crystal, space group, case, lab value, method, result
CuAl₃O₆, "Pc, No. 7", -, -, r²SCAN, maximum local magnetic moment 0.95 μB; spontaneous magnetization 0.00 T; energy by which FM order is favored over the best competing order -44 meV per magnetic atom
Co₂NiIn₇, "I4/mmm, No. 139", -, -, r²SCAN, atomic volume 19.7 A^3/atom
SrNi₂O₄, "P2₁/m, No. 11", -, -, r²SCAN+U, formation enthalpy -1.63 eV/atom
Co₂O(AsO₄), "C2/c, No. 15", -, -, r²SCAN+U, ρ 4.87 g/cc; energy above the convex hull of competing phases 56 meV/atom
KNaAg₂Te₂, "C2/m, No. 12", -, -, r²SCAN+rVV10, modulus of elasticity in shear 7.4 GPa; E 19.6 GPa
In₁₀SnS₁₄, "Pm, No. 6", -, -, r²SCAN+rVV10, formation enthalpy -0.72 eV/atom
CoIr7, Fm-3m, (111) surface, -, r²SCAN, surface energy per unit area 2.46 J/m²
NiFe₃O₅F, "P2₁, No. 4", -, -, r²SCAN+U, ρ 5.26 g/cc; energy above the convex hull of competing phases 31 meV/atom
CaRuSb₂Te₆, "P2/m, No. 10", -, -, r²SCAN, formation enthalpy -0.51 eV/atom
MgGeTeO₆, "P321, No. 150", -, -, r²SCAN+U+rVV10, magnetization M 0.00 μ_B/atom
Cu₇MgRh₆O₁₄, "R3̄, No. 148", -, -, r²SCAN, atomic volume 11.6 A^3/atom
TbTiVN₄, "Pna2₁, No. 33", -, -, r²SCAN+rVV10, formation enthalpy -1.59 eV/atom
NbGa3B2, P-3m1, -, -, r²SCAN, ρ 6.29 g/cc; energy above the convex hull of competing phases 224 meV/atom; cohesive energy of the solid 4.71 eV/atom; DOS at the Fermi level 0.33 per eV per atom
Ga2SiO5, P63/mmc, -, -, r²SCAN, ρ 4.99 g/cc; energy above the convex hull of competing phases 306 meV/atom; cohesive energy of the solid 5.20 eV/atom
BaSO₄, "I4̄, No. 82", -, -, HSE06, computed band-gap energy 7.37 eV
pre-perovskite PbTiO₃, "I4/m, No. 87", -, "volume = 14.65 Å³/atom (293 K, diffraction)", r²SCAN+rVV10, atomic volume 14.4 A^3/atom
Mn₆AlGe, "P4/mmm, No. 123", (113) slab, -, r²SCAN, surface energy per unit area 1.71 J/m²
NaBO₂, "I4̄2d, No. 122", -, -, r²SCANh, computed band-gap energy 8.03 eV
Co₃ZnGa₃, "Pnma, No. 62", -, -, r²SCAN, maximum local magnetic moment 1.20 μB; spontaneous magnetization 0.00 T; absolute spin polarisation at the Fermi level 0.00 %
melilite-type Y₂Be₂SiO₇, -, -, -, r²SCAN, bulk modulus K 172 GPa
AcS₂, "P4bm, No. 100", -, -, r²SCAN, formation enthalpy -2.17 eV/atom
CoSnF7, R-3, -, -, r²SCAN+U+rVV10, ρ 4.61 g/cc; energy above the convex hull of competing phases 8 meV/atom
Mg₇Mn₅V₄O₁₆, "P4mm, No. 99", -, -, r²SCAN+U, atomic volume 10.0 A^3/atom
K4FeTe3, P21/m, -, -, r²SCAN, formation enthalpy -0.97 eV/atom
CaAgAl, "P6̄m2, No. 187", -, -, r²SCAN, ρ 4.23 g/cc; cohesive energy of the solid 3.13 eV/atom; DOS at the Fermi level 0.498 per eV per atom
NO₂, "Pnma, No. 62", -, -, HSE06, "computed smallest direct band-gap energy Eg,dir 3.03 eV"
Mo₃Fe₄Si₄, "Immm, No. 71", -, -, r²SCAN, ρ 7.19 g/cc; cohesive energy of the solid 5.08 eV/atom; DOS at the Fermi level 0.455 per eV per atom
La3Mg3PtGe2, P-62m, -, -, r²SCAN, magnetization M 0.00 μ_B/atom
ScFeRu₂B₂, "P6̄m2, No. 187", -, -, r²SCAN, magnetization M 0.00 μ_B/atom
CaIn₃Ge₄, "P3, No. 143", -, -, r²SCAN, magnetization M 0.00 μ_B/atom
NaF₃, "R3̄m, No. 166", (011̄2) slab, -, r²SCAN, surface energy per unit area 0.17 J/m²
YMo₂Mn, "P4/nmm, No. 129", -, -, r²SCAN, formation enthalpy 0.18 eV/atom